Calculated properties

crystal  space group  case  experiment  method  result
HfSnS4  P-4m2  at 1.5 GPa  -  r2SCAN+rVV10  DOS near EF (about ±0.2 eV) 0.062 states/eV per atom
Ni4FePt3  I4/mmm  -  -  PET-OMat-S (machine-learned potential)  enthalpy of formation -0.1 eV atom⁻¹
14H-SiC  P3m1  -2.4% biaxial strain in the (0001) plane  unstrained SiC (P3m1): volume 10.35 Å³/atom (diffraction)  PET-MAD-S 1.6 (machine-learned potential)  atomic volume 10 Å³/atom
Bi2Se  P-3m1, trigonal  under biaxial strain of +1% in the (10-10) plane  -  DFT (PBE)  ⟨σ∥⟩ (tension positive) 0.476 GPa